Simulation summary

According to rVV10, TiHf₂Te₆ (P3̄m1) (-1% equibiaxial strain in (0001)) has a density of states within about 0.2 eV of the Fermi level of 0.394 states/eV per atom, an energy relative to the unstrained cell of 1.778 meV/atom and a mean in-plane stress, positive in tension of -0.840 GPa.
According to r2SCAN+D3(BJ)-ATM, InBiLaS₄Cl (Cm) has a mean electronic relative permittivity of 7.617 and a long-wavelength refractive index (mean over directions) of 2.760.
According to PET-OMat-S (machine-learned potential), MoSnS4 (I-4) has an energy of formation of -0.34 eV per atom.
At the HSE06 level, Hg₂Cd₄Se₂TeS₃ (C2) (external pressure of 2 GPa) shows a volume of 27.3 Å³ per atom.
At the r2SCAN level, AlBa₂Si (Amm2) shows an energy of formation of -0.39 eV per atom.
At the HSE06 level, Ca₄GeS₅ (I4) (external pressure of 2 GPa) shows a theoretical smallest direct gap of 3.193 eV.
According to SevenNet-l3i5 (machine-learned potential), Rb2SeBr4 (I4/mmm) (+1% biaxial strain in the (110) plane) has a volume of 42.0 Å³ per atom.
At the Stillinger-Weber (force field) level, zincblende CdTe (F4̄3m) (+3% shear, axes [001] and [110]) (remark: without LO-TO splitting) shows a top optical phonon of 170 cm⁻¹. When unstrained CdTe (F-43m) is measured, the highest zone-centre phonon is 141 cm⁻¹ (Raman scattering).
At the BEEF-vdW level, LiO₈ (C2/m) shows an energy of formation of -0.29 eV per atom.
According to optB88-vdW, MnW₂S₄Se₂ (P3m1) (remark: not the ground state) has a theoretical band gap of 0.00 eV.
At the r2SCAN level, GaCuAu (P3m1) shows an energy of formation of -0.03 eV per atom.
According to PBEsol, Nb₂ZrSi₆ (C222) has a bulk modulus of 171 GPa.
At the HSE06 level, Ag₃Ru₅ (Amm2) shows a volume of 15.2 Å³ per atom.
According to revPBE0, Nb₂ScYO₈ (I4̄) (remark: doubtful: it includes the strain energy of another functional's geometry) has an energy of mixing from YNbO4 and ScNbO4 in the I41/a structure of 14.33 meV/atom.
According to MACE-MPA-0 (machine-learned potential), Al₃CuAs₂Se₂ (P4̄m2) has a shear modulus (Hill average) of 30.18 GPa, a Young's modulus (Hill average) of 79.16 GPa, an elastic constant C11 of 121.8 GPa, an elastic constant C12 of 31.88 GPa, an elastic constant C13 of 57.73 GPa and an elastic constant C33 of 91.99 GPa.
At the PBEsol level, KHIBr (P63mc) shows a theoretical band gap of 4.13 eV.